LiO6SbZn3 (space group R-3c) was studied in MACE-MPA-0 (machine-learned potential), where its ΔHf equals -1.54 eV/atom.

Within DFT-PBEsol, a sheet of RbNbCl6 is found to have a ⟨dNN⟩ of 2.491 Å, a distance between the outermost atomic planes of 9.748 Å, a length of lattice vector a of 7.050 Å and a ⟨dNN⟩ (Rb site, 8-fold coordination) of 3.496 Å.

A two-dimensional (2D) nanosheet of Hf2S3Se3Sn was studied in HSE06@PBE, where its valence band maximum below the vacuum level equals 6.46 eV.

Within SevenNet-l3i5 (machine-learned potential), GaIn3O8Zn2 (space group Cm) is found to have a shear modulus (VRH average) of 50.38 GPa, an aggregate Young's modulus Y (VRH) of 135.4 GPa, a Poisson's ratio from the Hill-averaged bulk and shear moduli of 0.344, a polycrystalline longitudinal elastic wave velocity vl of 5.837 km/s, a shear sound speed (polycrystalline) of 2.848 km/s and a ΘD (elastic) of 406.7 K.

Mo2Ru3 (space group P-3m1) (at 2.5 GPa) was studied in DFT-r2SCAN, where its mean atomic volume equals 14.4 Å³/atom.

N3NbTa2 (space group Cm) (-1.6% biaxial strain in the (001) plane) was studied in DFT (LDA), where its E_strained − E_unstrained equals 13.88 meV atom⁻¹ and its mean in-plane stress (negative in compression) equals -13.66 GPa.

Within MACE-MPA-0 (machine-learned potential), La2CoSiO6 (space group P4/mmm) (remark: without LO-TO splitting) is found to have a maximum zone-center phonon frequency (no LO-TO splitting) of 797 cm^-1.

Within PBE+D4, Au2BiSbSe4 (space group Cc) (on the lattice of Au2BiSbS4) is found to have a CBM effective mass of 0.55 m₀.

A two-dimensional (2D) nanosheet of GaS (gallium(II) sulfide) was studied in DFT-PBE, where its EA equals 3.97 eV.

In4N3As (space group Amm2) (+2% biaxial strain in the (010) plane) was studied in DFT-PBE, where its theoretical band-gap energy equals 0.00 eV.

Cd3Pb3STe5 (space group Pmmm) was studied in DFT-PBE, where its mean atomic volume equals 30.9 Å³/atom.

Se (selenium) (space group P3_121) (+1% uniaxial strain along [0001]) was studied in HSE06@PBE, where its theoretical min. direct gap equals 0.969 eV. In experiments on unstrained Se (P3221), the smallest direct gap is 1.95 eV (at an unstated temperature).

Hg2ZnTe3 (space group C2) (+2% biaxial strain in the (001) plane, other dimensions held) was studied in PBE0@PBE, where its theoretical band-gap energy equals 1.85 eV.

L12 FeNi3 (space group Pm-3m) was studied in rev-vdW-DF2, where its electronic density of states near the Fermi level (within about 0.2 eV) equals 0.785 states/eV per atom, its average electron speed at the Fermi level equals 3.048 10⁵ m/s, its electron spin polarization in an energy window around EF equals -61.13 % and its maximum spin magnetic moment on a single atom equals 2.830 μ_B. Experimentally, it has an ordered moment of 2.97 μB (Cu3Au type, for Fe, ordered, neutron diffraction).

Within rev-vdW-DF2, Bi4GeTe7 (space group P-3m1) (-1.5% biaxial strain in the (0001) plane) is found to have a strain along the (0001) plane normal of 1.679 %.

Se8Ti3Zr (space group P-4m2) (-2% biaxial strain in the (100) plane) was studied in GFN1-xTB (tight binding), where its electronic density of states near the Fermi level (within about 0.4 eV) equals 0.978 states/eV per atom, its E_strained − E_unstrained equals 6.140 meV atom⁻¹ and its mean in-plane stress (negative in compression) equals -2.223 GPa.

Hg5Se2Te3 (space group R3m) was studied in DFT-PBEsol, where its mean atomic volume equals 33.1 Å³/atom.

HfO8TiZr2 (space group Pm) (-0.5% uniaxial strain along [001]) was studied in DFT (LDA), where its mean atomic volume equals 19.3 Å³/atom.

Within Stillinger-Weber (force field), HgS2Zn (space group P3m1) is found to have a lowest zone-centre optic mode frequency (negative when imaginary) of 22.84 cm^-1.

AsB3PSb (space group P3m1) was studied in MACE-MPA-0 (machine-learned potential), where its lowest zone-centre optic mode frequency (negative when imaginary) equals 90.51 cm^-1.

RhGe (rhodium germanide) (space group Pnma) (+3.6% shear strain between [001] and [010]) was studied in DFT-PBE, where its electronic density of states near the Fermi level (within about 0.2 eV) equals 0.477 states/eV per atom, its E_strained − E_unstrained equals 4.490 meV atom⁻¹ and its shearing stress (τ) equals 2.568 GPa.

Within DFT (LDA), MoSSe (space group P-6m2) (+1% biaxial strain in the (0001) plane) is found to have a mh* (harmonic average over directions) of 0.738 m₀, an E_strained − E_unstrained of 2.656 meV atom⁻¹ and a mean in-plane stress (negative in compression) of 2.575 GPa.

O6PbSr2Ti (space group P4/mmm) was studied in DFT-PBEsol (remark: doubtful), where its mh* (harmonic average over directions) equals 0.529 m₀.

Within DFT-PBEsol, MgSnN2 (magnesium tin nitride) (space group R3m) (+3% biaxial strain in the (11-20) plane) is found to have a theoretical band-gap energy of 0.00 eV. As measured, unstrained MgSnN2 (alloy, Fm-3m) has a band gap of 2.3 eV.

MnPtTe2 (space group Pmma) (+2% uniaxial strain along [100], other dimensions held) was studied in PET-OMat-S (machine-learned potential), where its E_strained − E_unstrained equals 2.675 meV atom⁻¹ and its uniaxial stress σ (positive in tension) equals 1.942 GPa.

AlGa2LuO6 (space group R3) was studied in DFT-PBE, where its ΔHf equals -2.46 eV/atom.

MnS (manganese sulfide) (space group R-3m) was studied in DFT-r2SCAN, where its maximum spin magnetic moment on a single atom equals 4.304 μ_B. When MnS (α, Fm-3m) is measured, the ordered moment is 5 μB (for Mn, 4.2 K).

Within DFT-PBE, N5Nb3 (space group Cmcm) (+3.6% uniaxial strain along [100]) is found to have a mean atomic volume of 13.1 Å³/atom.

AlBGa2N4 (space group P3m1) was studied in DFT-PBEsol, where its length of lattice vector a equals 3.030 Å, its lattice parameter c equals 9.863 Å, its density equals 4.939 g/cc and its ⟨dNN⟩ equals 1.783 Å.

Within PET-OMat-S (machine-learned potential), Al2CuIr (space group P4/mmm) is found to have a shear modulus (VRH average) of 63.68 GPa, an aggregate Young's modulus Y (VRH) of 168.6 GPa, a C11 of 236.6 GPa, a C12 of 109.7 GPa, a C13 of 143.3 GPa and a C33 of 173.9 GPa.

Within DFT-PBEsol, Ba2O6SnTi (space group Amm2) (+0.5% biaxial strain in the (001) plane) is found to have an E_strained − E_unstrained of 0.594 meV atom⁻¹ and a mean in-plane stress (negative in compression) of 1.564 GPa.

Within DFT-PBE, AgCdZn2 (space group Fm-3m) is found to have a lowest zone-centre optic mode frequency (negative when imaginary) of 120.9 cm^-1.